First-principles data

## CoNi$_{9}$Pt$_{2}$ (P$\bar{3}$m1), +1% biaxial strain in the (0001) plane
EAM (force field) results
volume: 11.4 Å³/atom

## In$_{2}$Li$_{2}$P$_{2}$Sr (R$\bar{3}$m)
DFT-r2SCAN results
volume: 21.8 Å³/atom

## KScTe$_{2}$ (P6$_{3}$/mmc)
DFT (LDA) results
volume: 30.2 Å³/atom

## Be$_{2}$F$_{3}$I (Cm), +1% uniaxial strain along [010]
PET-OMAD-S+D3(BJ) (machine-learned potential) results
volume: 18.4 Å³/atom

## CsCrSO6 (P312)
DFT-PBEsol results
volume: 14.3 Å³/atom

## InN$_{3}$ScY (Imm2), +0.75% uniaxial strain along [001]
PET-OMat-S (machine-learned potential) results
volume: 13.2 Å³/atom

## CrMn$_{8}$Ta$_{6}$V (I4/mmm)
DFT-PBEsol results
volume: 13.2 Å³/atom

## CKN (R3m)
DFT-r2SCAN results
volume: 19.2 Å³/atom

## Co$_{6}$HfSi$_{6}$TaTi (Fmm2), at 10 GPa
PET-OMat-S (machine-learned potential) results
volume: 12.4 Å³/atom

## C$_{2}$Ca (I4/mmm), +3% biaxial strain in the (001) plane
SevenNet-0+D3(BJ) (machine-learned potential) results
volume: 16.5 Å³/atom
experiment: unstrained C2Ca (P-1): volume = 16.32 Å³/atom (diffraction)

## Br$_{6}$FeK$_{2}$Na (Fm$\bar{3}$m)
PET-OMat-S (machine-learned potential) results
remark: not the ground state
volume: 32.4 Å³/atom

## Os3Ge (Pm-3m)
DFT-PBEsol results
volume: 14.2 Å³/atom

## Sr2V2O7 (C2/m)
DFT-PBEsol results
volume: 16.3 Å³/atom
experiment: Sr2V2O7 (P41): volume = 14.50 Å³/atom (diffraction)

## Al$_{4}$La$_{2}$MgZn$_{3}$ (P$\bar{4}$m2)
PET-OMAD-S (machine-learned potential) results
volume: 20.2 Å³/atom

## Ba3In2O6 (I4/mmm), +1.5% uniaxial strain along [100]
DFT-PBEsol results
volume: 17.1 Å³/atom
experiment: unstrained Ba3In2O6 (I4/mmm): volume = 17.33 Å³/atom (diffraction)

## Co$_{3}$Cu$_{2}$Ni$_{2}$ (R3m), at 6 GPa
PET-OMat-S (machine-learned potential) results
volume: 10.7 Å³/atom